compound, space group, case, observed, method, remark, highest zone-center phonon frequency [cm-1]
L12 MnPt₃, -, +1% biaxial strain in the (111) plane, -, PBEsol, without LO-TO splitting, 209
Rb₃YCl₆, No. 148, on the lattice of Rb3LaCl6, -, HSE06, without LO-TO splitting, 248
Cd₈S₇Se, No. 156, -, -, PBEsol, without LO-TO splitting, 294
Au2ZnGa2, P-3m1, on the lattice of Pt2ZnGa2, -, r²SCAN, without LO-TO splitting, 230
Cd₃HgMn₂Te₆, No. 156, -, -, PBEsol, not the ground state; without LO-TO splitting, 198
W₄Mo, No. 69, -, -, r²SCAN, without LO-TO splitting, 241
V₃Au₂, No. 139, -, -, PBEsol, without LO-TO splitting, 318
NbRh₅, No. 65, -1.2% biaxial strain in the (001) plane, -, PBEsol, without LO-TO splitting, 262
Li₂BiSbSe₄, No. 10, -, -, PBEsol, without LO-TO splitting, 239
TiMo₂Al₉, No. 69, -, -, HSE06, without LO-TO splitting, 415
InGa₃N₄, No. 160, +1.5% shear strain between [1-100] and [11-20], -, GFN1-xTB (tight binding), without LO-TO splitting, 510
cubic BaZrO3, Pm-3m, "+2% uniaxial strain along [001], other dimensions held", "unstrained BaZrO3 (cubic perovskite, Pm-3m): highest zone-centre phonon = 520 cm⁻¹ (ceramic, IR spectroscopy)", PBEsol, without LO-TO splitting, 498
WMoSe4, Cm, -, -, r²SCAN+D3(BJ), without LO-TO splitting, 342
C15 LaPt2, Fd-3m, -, -, PBEsol, without LO-TO splitting, 208
TiNbWAl, No. 99, at 2.5 GPa, -, HSE06, without LO-TO splitting, 322
Ba₃Lu₄O₉, No. 146, +2.4% biaxial strain in the (10-10) plane, -, r²SCAN, without LO-TO splitting, 655
Ga₂AlAsSb₂, No. 156, "+2.25% uniaxial strain along [0001], other dimensions held", -, PBEsol, without LO-TO splitting, 314
InGaAl2P4, P-42m, "+2.4% uniaxial strain along [001], other dimensions held", -, PBEsol, without LO-TO splitting, 409
Cs₄TlCl₅, No. 79, +1.2% uniaxial strain along [100], -, r²SCAN, without LO-TO splitting, 124
MgHg₃S₂Te₂, No. 38, -, -, r²SCAN, without LO-TO splitting, 307
WSi2C3, Imm2, +1.5% uniaxial strain along [001], -, r²SCAN, without LO-TO splitting, 771
Sr3MgN, Pm-3m, -, -, HSE06, without LO-TO splitting, 195
In₄AlSb₃P₂, No. 8, +0.5% biaxial strain in the (001) plane, -, PBEsol, without LO-TO splitting, 400
CuNiZn₂, No. 123, -, -, PET-OMat-S (machine-learned potential), without LO-TO splitting, 235
Cu₂MoBr₆, No. 148, -, -, rVV10, doubtful; without LO-TO splitting, 208
HfWMo2Te8, C2, -, -, rVV10, without LO-TO splitting, 237
SnGe₃O₄, No. 1, -, -, LDA, without LO-TO splitting, 586
Ba2AlNbO6, Fm-3m, +2.4% uniaxial strain along [111], -, r²SCAN, without LO-TO splitting, 745
K₂CdSnO₄, No. 82, -, -, r²SCAN, without LO-TO splitting, 669
VPt, No. 11, -, -, r²SCAN, without LO-TO splitting, 256
CrNi₂, No. 71, on the lattice of MoNi2, -, HSE06, without LO-TO splitting, 232
Sc₂FeRuIn₂, No. 38, "+3.6% uniaxial strain along [100], other dimensions held", -, HSE06, without LO-TO splitting, 282